1. MnP2GeSe6 (C2, #5), nanosheet, 1-layer-thick film: PBE ionization energy 5.01 eV
2. alpha-Ti (P6_3/mmc, #194), (0001) face, 9.2 Å thin film: PBEsol mean distance to the nearest neighbour 2.706 Å, distance between the film's outermost nuclei 6.663 Å, shortest distance between two atoms 2.706 Å
3. KC (Immm, #71): PBEsol volume 25.2 Å³/atom; vs experimental value: KC (C2/m): volume 32.07 Å³/atom (diffraction)
4. HfSeTe (P3m1, #156), nanosheet, N = 2 layers: vdW-DF-cx density of states within about 0.2 eV of the Fermi level 0.198 states/eV per atom
5. Si2CGe (R3m, #160), (11-20) face, 5.0 Å thin film: LDA density of states within about 0.2 eV of the Fermi level 0.301 states/eV per atom
6. ZnGa2O4 (I41/amd), Sb substituting for Zn, 1 in 4: PBEsol (remark: doubtful) substitution energy 3.97 eV
7. HfTaTe4 (P2/m), sheet, 2 layers: PBE+D3(BJ) calculated band gap 0.00 eV
8. GeS2-II, (110) face, 9.8 Å thin film: r²SCAN ionization energy 6.91 eV
9. NiTiO2Br2 (Pmm2), sheet, 1 layer: LDA+U cleavage energy 0.26 J/m2
10. L10 TiGa (P4/mmm, #123): PBEsol lattice constant a 2.785 Å, lattice constant c 3.922 Å, density 6.420 g/cm³, mean distance to the nearest neighbour 2.779 Å, shortest distance between two atoms 2.779 Å
11. CsYHgSe3 (Cmcm, #63), (110) face, 4.1 Å thin film: PBEsol ionization energy 4.93 eV
12. roquesite (CuInS2), (110) face, 5.9 Å thin film: WC calculated smallest direct gap 1.049 eV; vs experimental value: bulk CuInS2 (chalcopyrite, I-42d): band gap 1.5 eV
13. CdI2-type SnSe2, nanosheet, N = 5 layers: HSEsol calculated band gap 1.09 eV; vs experimental value: bulk SnSe2 (P-3m1): band gap 1.0 eV
14. Y2Pt2SiTe (R3m, #160), V_Y^{×} defect (10-fold site), periodic cell with 24 atoms: PBE density of states within about 0.4 eV of the Fermi level 0.310 states/eV per atom
15. ordered InP0.75Sb0.25 (P-43m, #215): LAK mean electron effective mass 0.06 m_e
16. In4NPAs2 (P1, #1), O_i^{×} defect, periodic cell with 32 atoms: PBE calculated gap between filled and empty levels 0.024 eV
17. RbMnSb (P4/nmm, #129), vanadium at the manganese position, -1.5% biaxial strain in the (001) plane (indexed on the ordered cell), 1 in 8: SCAN net spin moment of the cell 2 μB, largest spin moment on one atom 4.095 μB
18. HfZr2TiTe8 (P2/m, #10): PBE+D3(BJ) density 7.218 g/cm³, mean distance to the nearest neighbour 2.829 Å, lattice constant a 6.652 Å, lattice constant b 3.826 Å, lattice constant c 12.92 Å, β of the conventional cell 90.23 °
19. AgCuSn (I4/mmm, #139), (001) face, 12.6 Å thin film: LDA work function 4.67 eV
20. Cd3SeS2 (Cmc2_1, #36), (110) face, 12.6 Å thin film: r²SCAN mean distance to the nearest neighbour 2.531 Å, distance between the film's outermost nuclei 10.97 Å, shortest distance between two atoms 2.463 Å
21. Si6CSn5 (Cm, #8): PBE formation energy 0.28 eV/atom
22. CuAu-type LiBi, Pb_Bi defect, sublattice concentration 1/16: r²SCAN substitution energy 0.09 eV
23. BeZn2S2Se (P3m1, #156), (11-20) face, 3.7 Å thin film: PW91 electron affinity 3.06 eV
24. zircon-type YPO4: PBE mean electron effective mass 1.51 m_e
25. TaMo2 (Fmmm, #69), (100) face, 9.5 Å thin film: WC calculated band gap 0.00 eV
26. WC-type TaC, Mo_Ta defect, sublattice concentration 1/18: r²SCAN density of states within about 0.4 eV of the Fermi level 0.677 states/eV per atom
27. ReRu (R-3m), (10-10) surface, 4.7 Å film: vdW-DF-C09 density of states within about 0.2 eV of the Fermi level 0.860 states/eV per atom
28. ordered WSe1.5Te0.5 (Pmn2_1, #31), nanosheet, N = 2 layers: rev-vdW-DF2 mean distance to the nearest neighbour 2.576 Å, height between the outermost atoms 10.31 Å, mean spacing of the layers 6.734 Å
29. cubic GaN: PBEsol volume 11.4 Å³/atom; vs experimental value: GaN (P63mc): volume 11.52 Å³/atom (diffraction)
30. Bi2O2Se (I4/mmm): PBEsol volume 18.2 Å³/atom; vs experimental value: volume 18.49 Å³/atom (diffraction)
31. Ag3Cu3Sn2 (Pmm2), neutral Ag vacancy (site 2 of 2), under -0.75% of biaxial strain in the (100) plane (on the ordered crystal's own axes), 32-atom cell: LDA mean outward shift of the defect site's first shell of neighbours -0.067 Å, largest shift of a host atom 0.282 Å
32. rammelsbergite (NiAs2), (100) face, 4.7 Å thin film: MACE-MPA-0 (machine-learned potential) surface energy 1.16 J/m2